Compound; Symmetry; System; Method; Remark; Result; observed
Sc3Zr; P4/mmm; -; r2SCAN; -; V/N 24.4 Å3/atom; -
SSb4Sc5; I4/mmm; (110)-oriented surface, t_film = 11.4 Å; PET-MAD-S 1.6 (machine-learned potential); -; E_surf 0.46 J m⁻²; -
Ba2Ge3Mg6; P31m; substitutional Ga on the Ge site (GaGe), substituted fraction x = 1/9; SevenNet-0 (machine-learned potential); -; substitution energy 0.53 eV; -
ordered In0.75Al0.25Sb; Amm2; neutral Sb vacancy (VSb) (next to 2 Al and 2 In), 32 atoms per supercell, pure elements as reference; r2SCAN+D3(BJ)-ATM; -; E_form 3.14 eV; -
CLaSi2W2; P4/mmm; -; MS0; -; electronic density of states near the Fermi level (within about 0.4 eV) 0.427 states/eV per atom; -
CaI6Th; C2/m; ultrathin sheet, 1L; MACE-MPA-0+D3(BJ) (machine-learned potential); -; E_f -1.62 eV per atom; -
CoGaZr4; P4/mcc; (101)-oriented surface, t_film = 4.1 Å; r2SCAN+SOC; doubtful: it includes the strain energy of another functional's geometry; E_surf 1.76 J m⁻²; -
CdHg2Se2Te; Cmc21; (110)-oriented surface, t_film = 13.2 Å; HSE06; doubtful: it includes the strain energy of another functional's geometry; E_surf 0.16 J m⁻²; -
Ba3F12Mg2Pb; Amm2; -; PBEsol; -; electron effective mass m* 1.49 mₑ; -
Ag2Ga2Se3Te; C2; Sb substituting for Se (site 1 of 2), 1 in 12; r2SCAN; -; substitution energy 1.70 eV; -
Ga2La3Rh4; C2/m; (010)-oriented surface, t_film = 8.4 Å; SOGGA; doubtful: it includes the strain energy of another functional's geometry; E_surf 1.38 J m⁻²; -
K4Sb2Zn; R-3m; -; r2SCAN; -; "lattice parameter a 6.002 Å; unit cell dimension c 28.82 Å; ρ_calc 2.578 g/cm³; average nearest-neighbor distance ⟨dNN⟩ 3.108 Å; minimum nearest-neighbour distance 2.472 Å"; -
cesium tetrafluoroantimonate(III); C2; -; SevenNet-0+D3(BJ) (machine-learned potential); -; V/N 21.8 Å3/atom; CsSbF4 (Pbam): volume = 20.03 Å³/atom (diffraction)
L12 Pt3Ti; Pm-3m; substitutional Zr on the Ti site (ZrTi), doped with 12.5% zirconium; HSE06; -; electronic density of states near the Fermi level (within about 0.4 eV) 0.301 states/eV per atom; -
BiSeY; P4/nmm; (100)-oriented surface, t_film = 8.4 Å; PBEsol; -; calculated E_gap 0.42 eV; -
AgSe5Sn4; I4/m; (100)-oriented surface, t_film = 9.2 Å; LDA; -; workfunction 4.79 eV; -
Al4Ga3N7; R-3m; substitutional Zn on the Al site (ZnAl) (site 2 of 2), doped with 6.25% zinc; r2SCAN; -; "net μ_spin per cell 1 μB; highest spin magnetic moment among all atomic sites 0.157 μB"; -
RbScHgBr6; P312; (11-20) surface, 14.1 Å film; optPBE-vdW; doubtful: it includes the strain energy of another functional's geometry; E_surf 0.17 J m⁻²; -
AgFPoRa; P4/nmm; (100)-oriented surface, t_film = 9.4 Å; HSE06; -; electron affinity 2.65 eV; -
ZrSiO4; I41/amd; Rh substituting for Si, 12.5% Rh; HSE06; -; "lattice parameter a 6.630 Å; unit cell dimension c 6.052 Å; ⟨dNN⟩ (dopant site, 4-fold coordination) 1.840 Å; change in cell volume per atom 1.825 %"; -
TiNb2Ru6Al3; I4/mmm; neutral Ru-on-Nb antisite, 24-atom cell, from the pure elements; rev-vdW-DF2; doubtful: it includes the strain energy of another functional's geometry; E_form 2.19 eV; -
manganese gallate; I-4; substitutional Au on the Mn site (AuMn), substituted fraction x = 1/5; r2SCAN; -; "unit cell dimension c 8.086 Å; ⟨dNN⟩ (dopant site, 4-fold coordination) 2.437 Å; change in cell volume per atom -0.356 %"; -
CrFe2V; F-43m; (110)-oriented surface, t_film = 4.0 Å; PBEsol; -; magnetic moment 0.59 Bohr magnetons per atom; -
Al2Pd; Fm-3m; substitutional Pb on the Al site (PbAl), doped with 12.5% lead; PBEsol; doubtful; electronic density of states near the Fermi level (within about 0.4 eV) 0.386 states/eV per atom; -
PdRu3Si3Zr2; Amm2; (010)-oriented surface, t_film = 21.7 Å; HSE12s; doubtful: it includes the strain energy of another functional's geometry; E_surf 2.53 J m⁻²; -
Ag5In2Sn2; P-1; (010)-oriented surface, t_film = 10.2 Å; HISS; doubtful; electronic density of states near the Fermi level (within about 0.2 eV) 0.266 states/eV per atom; -
N2S2SiV2; P-6m2; (11-20)-oriented surface, t_film = 7.5 Å; LDA+U; doubtful: it includes the strain energy of another functional's geometry; E_surf 1.87 J m⁻²; -
Ag2Al3Ni; P-6m2; neutral Al self-interstitial (Al_{i}), 24 atoms per supercell, pure elements as reference; LDA; doubtful: it includes the strain energy of another functional's geometry; E_form 0.91 eV; -
Bi2CsMg2Rb; P4mm; neutral Bi vacancy (VBi) (site 1 of 2), 24-site supercell; PBEsol+D3(BJ); doubtful; "net μ_spin per cell 0.000 μB; highest spin magnetic moment among all atomic sites 0.000 μB"; -
AuNi2Sc; P4/mmm; neutral Au-on-Sc antisite defect (AuSc), 32 atoms per supercell, pure elements as reference; r2SCAN+rVV10; -; E_form 2.15 eV; -
Ca3Pd7Ag2; C2/m; neutral Ag vacancy, 36-atom cell; r2SCAN; -; "average nearest-neighbor outward relaxation at the defect site -0.098 Å; displacement d_max of the most displaced host atom 0.459 Å"; -
O4PuSr; R-3m; (11-20)-oriented surface, t_film = 3.9 Å; r2SCAN; -; magnetic moment 0.33 Bohr magnetons per atom; -